First-principles data

Compound; Space group; Case; Functional; Remark; Result; measured
As4S5; P21/m; scheme: MBD, parts: molecules; HSE06 without dispersion (on r²SCAN+rVV10's structures); -; E_latt (HSE06, no vdW correction) 9.3 kJ/mol; -
silver titanium fluoride (AgTiF₆); P-1; -; derived from the RPA on the spins' coupling (on r²SCAN+U's orbitals); too small to rank the orders; RPA energy of the ferromagnetic state relative to the most stable antiparallel order 1.1 meV per magnetic atom; -
holmium platinum silicide (HoPt₅Si); P4/mmm; -; DFT-r2SCAN; -; mean atomic volume 16 Å^3/atom; -
lanthanum copper niobium oxide (LaCuNb₂O₇); I-4m2; -; DFT-r2SCAN; -; "D_calc 5.74 g/cm3; energy above the lowest-energy combination of other phases 96 meV/atom; crystal binding energy relative to isolated atoms 6.45 eV atom⁻¹"; -
Li₄B₂O₅; C2/c; -; DFT-r2SCAN; -; formation energy from the elements -2.4 eV atom⁻¹; -
AgAl5S8; F-43m; -; the Wannier-Mott model (on r²SCAN's masses and permittivity); by the Wannier-Mott model; calculated electron–hole binding energy counted in the optical gap E_opt 0.08 eV; -
γ-CuMoO₄; -; -; r²SCAN+U; -; K_0 96 GPa; CuMoO4 (α, P-1): bulk modulus = 62 GPa (powder, third-order Birch-Murnaghan fit, B0' = 5.1, high-pressure XRD)
bismuth magnesium iron oxide (BiMg₂FeO₆); R3; -; DFT-r2SCAN; -; "highest magnetic moment on any atom 3.85 Bohr magnetons; μ_0M_s 0.00 T; energy advantage of parallel spin alignment over the best alternative arrangement -25 meV per magnetic atom"; -
P₄O₇Se (120); P2₁/c; -; r²SCAN+rVV10; -; surface formation energy 0.1 J/m^2; -
calcium vanadium oxide (CaV₄O₆); P2₁/m; -; r²SCAN+U; -; "highest magnetic moment on any atom 1.77 Bohr magnetons; μ_0M_s 0.00 T; energy advantage of parallel spin alignment over the best alternative arrangement -138 meV per magnetic atom"; -
O3-NaTiO₂; -; -; DFT-r2SCAN; -; mean atomic volume 11 Å^3/atom; -
holmium tantalum oxide (HoTa₇O₁₉); P-6c2; (10-10) surface plane; DFT-r2SCAN; -; surface formation energy 1.2 J/m^2; -
barium indium phosphide (BaIn₂P₂); P6₃/mmc; -; DFT-r2SCAN; -; electronic dielectric permittivity ε_el (r2SCAN meta-GGA) 10.89; -
Mg2GeSiN4; I-42m; (102) surface; DFT-r2SCAN; -; ionisation energy 5.1 eV; -
cobalt carbide (Co₂C); Pnnm; -; the RPA on formation and cohesion (on r²SCAN's orbitals); -; RPA cohesive energy 4.97 eV atom⁻¹; -
Al₂Si₂O₅(OH)₄; P1; -; DFT-HSE06; -; calculated band gap E_g 7.1 eV; -
magnesium aluminum chromium sulfide (MgAlCrS₄); Imma; -; DFT-r2SCAN; -; mean atomic volume 19 Å^3/atom; -
Ti3WN4; Pm-3m; -; DFT-r2SCAN; -; K_0 322 GPa; -
Ba₅OS₄; I4; -; DFT-r2SCAN; -; mean atomic volume 31 Å^3/atom; -
CaAl2Si2-type BaCd₂As₂; P-3m1; -; DFT-HSE06; -; calculated band gap E_g 1.0 eV; band gap = 0.73 eV (powder, photoluminescence)
KLi₂(OH)₃; P2₁/m; -; DFT-HSE06; -; calculated direct gap E_g^dir 6.62 eV; -
Mn-Pd-Zn compound MnPd₆Zn₅; Cmmm; -; DFT-r2SCAN; -; "shear modulus of elasticity 60 GPa; modulus of elasticity 159 GPa"; -
Ir4ZnB3; Pmmm; -; DFT-r2SCAN; -; K_0 273 GPa; -
strontium antimonide (SrSb₂); P2₁/m; -; HSE06 with spin-orbit coupling; -; "E_g(HSE06) − E_g(HSE06+SOC) 0.00 eV; HSE06 gap w/o SOC 0.00 eV"; -